Simulation summary

Within DFT-PBEsol, rhombohedral SnCdCl6 (R-3, rhombohedral) is found to have a volume of 24.3 Å³ per atom.
orthorhombic ZnMn3Ca4 (Pmm2, orthorhombic) (P = 1.5 GPa) was studied in PBEsol+DMFT, where its largest lasting moment of a d shell in the paramagnet equals 3.764 μB and its largest instantaneous moment of a d shell equals 3.821 μB.
tetragonal PbRuLa (P4/nmm, tetragonal) was studied in PET-MAD-S 1.6 (machine-learned potential), where its bulk modulus equals 63 GPa.
In2MoWN6 (R3) was studied in DFT-PBEsol, where its extinction coefficient at 193 nm equals 1.668 and its long-wavelength refractive index (mean over directions) equals 3.508.
Within DFT-PBEsol, KLiNb2Se6 (R3) is found to have a lowest optical phonon at the zone centre (negative if imaginary) of 37.46 cm⁻¹.
Within SCAN+rVV10, cubic Al (aluminium) (Pa-3, cubic) is found to have a reflectance at 589 nm of 94.87 %, a refractive index at 589 nm of 0.719, an extinction coefficient at 589 nm of 7.284, a refractive index at 193 nm of 0.086 and an extinction coefficient at 193 nm of 2.197. Experimentally, Al (Fm-3m) has a refractive index of 0.4 (at 400 nm).
Within DFT-PBEsol, D022 VPt3 (I4/mmm) (-3% uniaxial strain along [001]) is found to have a net moment of 0.05 μB per atom. In the lab, unstrained VPt3 (I4/mmm) shows a saturation moment per atom of 0.025 μB (4.2 K, high-field magnetization to 150 kOe).
Within HSE06+BSE, C2N2Te (Cmce) is found to have a binding energy of the lowest direct exciton of 1.459 eV and a refractive index at 589 nm with excitons of 2.035.